Simulation summary

Q: What does optB88-vdW give for a film, in (110) orientation, of AuCuMgY (thickness ≈ 7 Å, Pd substituted for the outermost Au) (remark: doubtful)?
A: The density of states within about 0.2 eV of the Fermi energy is 0.660 states/eV per atom.

Task: estimate the MACE-MPA-0 (machine-learned potential) result for MgTe (Fm-3m).
Answer: average volume per atom 26.8 Å³/atom
Experimentally, MgTe (P63mc) has a volume of 32.42 Å³/atom (diffraction).

Task: estimate the r²SCAN result for Ni5Sn (Cmmm) (remark: doubtful).
Answer: net magnetic moment μ 0.31 μB/atom

Task: estimate the GGA-PBEsol result for a neutral Zr vacancy in Sc3Zr (C2/m) (32-atom host supercell).
Answer: density of states within about 0.4 eV of the Fermi energy 1.486 states/eV per atom

Q: What does HSE06 give for the (0001) surface of ScHf2Zr4 (R-3m) (17.9 Å film) (remark: doubtful: it includes the strain energy of another functional's geometry)?
A: The surface formation energy is 1.82 J/m².

Q: What does HISS give for AlInS2 (I4/mcm)?
A: The density of states within about 0.4 eV of the Fermi energy is 0.037 states/eV per atom.

Q: What does HSE06 give for Lu3Ni2Ru4Y3 (I4/mmm)?
A: The ΔHf is -0.51 eV/atom.

Q: What does HSE06 give for Si substituting for P (site 2 of 2) in Na2CaP2O7 (P-1) (1 in 8)?
A: The lattice parameter a is 5.418 Å, the b-axis lattice constant is 7.205 Å, the lattice parameter c is 8.944 Å, the average bond length at the dopant site (4 nearest neighbors) is 1.620 Å and the per-atom volume change ΔV/V0 is 1.025 %.

Task: estimate the r²SCAN result for HfZrS (Imm2).
Answer: average volume per atom 19.8 Å³/atom

Q: What does HSE06 give for the (100) facet of Al4GaN2P3 (I-4m2) (t_film = 5.4 Å) (remark: doubtful: it includes the strain energy of another functional's geometry)?
A: The surface formation energy is 1.07 J/m².

Q: What does HSE06 give for NSi3Ti5 (P63/mcm)?
A: The density of states within about 0.4 eV of the Fermi energy is 0.368 states/eV per atom.

Task: estimate the r2SCAN+D3(BJ) result for a neutral Se vacancy (site 5 of 8) in Se8SnTaTi2 (P3m1) (supercell size: 36 atoms, reference: pure elements).
Answer: E_f 2.82 eV

Q: What does HSE12s give for the (100) facet of LaNRh2Si2 (I4/mmm) (t_film = 8.0 Å)?
A: The electron work function is 3.92 eV.

Task: estimate the CHGNet 0.3.0 (machine-learned potential) result for Ti2Cu2Al11Ga (P1) (far pair) (remark: doubtful: the cells may differ in a second way, such as a distortion that only some of them made, so their differences needn't come from the stated change).
Answer: E(pair) − E(isolated defects) -0.016 eV

Task: estimate the LDA result for Ga substituting for Si (site 3 of 5) in Ge2Si5C5 (P3m1) (1 in 20).
Answer: density of states within about 0.4 eV of the Fermi energy 0.112 states/eV per atom

Task: estimate the HSE06 result for Ge substituting for Al in SrAl2Se4 (Cccm) (1 in 16).
Answer: calculated largest gap near EF 1.720 eV, calculated HOMO-LUMO gap 0.841 eV, cell spin magnetic moment 1 μ_B and largest local spin magnetic moment μ_spin 0.161 μ_B

Task: estimate the r²SCAN result for a neutral Si vacancy (site 2 of 3) in Ru6Si5Zn (C2/m) (supercell size: 24 atoms, reference: pure elements).
Answer: E_f 2.78 eV

Task: estimate the GGA-PBEsol result for MgPd2Zn (P4/mmm).
Answer: min. optical phonon freq. at Γ (imag. as negative) 108.8 cm^-1

Q: What does HSE06 give for the (010) facet of Co2Fe3Mn (Cmmm) (t_film = 11.9 Å)?
A: The electron work function is 4.42 eV.

Task: estimate the HSE06 result for Si on the C site in hafnium lead carbide MAX phase (1 in every 8 substituted).
Answer: substitutional energy 2.48 eV

Q: What does GGA-PBEsol give for the (001) facet of Mo3Nb2W2 (C2/m) (t_film = 14.1 Å)?
A: The electron work function is 3.91 eV.

Q: What does HSE06 give for a film, in (110) orientation, of AlIr2W (thickness ≈ 10 Å, Ni substituted for the outermost Al)?
A: The density of states within about 0.2 eV of the Fermi energy is 0.496 states/eV per atom.

Task: estimate the LDA result for the (100) surface of CaRuCuSi2 (I-4m2) (11.9 Å film).
Answer: density of states within about 0.2 eV of the Fermi energy 0.523 states/eV per atom

Task: estimate the r2SCAN+rVV10 result for Ga substituting for Cu in orthorhombic CuGeO3 (Pmma) (1 in 6) (remark: not the ground state).
Answer: lattice parameter a 8.308 Å, b-axis lattice constant 2.959 Å, lattice parameter c 4.754 Å, average bond length at the dopant site (4 nearest neighbors) 1.899 Å and per-atom volume change ΔV/V0 0.264 %

Task: estimate the HSE06 result for the (110) facet of AgC2Na (P4/mmm) (t_film = 15.8 Å).
Answer: conduction band minimum below the vacuum level 3.46 eV

Q: What does PET-MAD-S 1.6 (machine-learned potential) give for a neutral Ga antisite on the Mo site in Ga2MoNi9 (P4/mmm) (supercell size: 48 atoms, reference: pure elements)?
A: The E_f is -1.38 eV.

Q: What does HSE06 give for PbSe9Sn3Sr2 (C2)?
A: The calculated band gap Eg is 0.00 eV.

Q: What does LDA give for GeSi8Sn3 (P3m1)?
A: The calculated HOMO-LUMO gap is 0.000 eV.

Task: estimate the r2SCAN+SOC result for Cu on the Pt site in AgPt2Zr (I4/mmm) (1 in every 16 substituted).
Answer: density of states within about 0.4 eV of the Fermi energy 0.365 states/eV per atom

Task: estimate the GGA-PBEsol result for Li2Na2S4Zr (C2/m).
Answer: average volume per atom 20.6 Å³/atom

Q: What does HSE06 give for neutral interstitial O in HgSb2 (P-3m1) (27-atom host supercell)?
A: The density of states within about 0.4 eV of the Fermi energy is 0.246 states/eV per atom.

Task: estimate the r²SCAN result for the (001) surface of TiGa2 (I41/amd) (6.0 Å film).
Answer: mean nearest-neighbour (NN) spacing 2.708 Å, height difference between the highest and lowest nuclei in the film 4.353 Å and separation of the closest pair of atoms 2.669 Å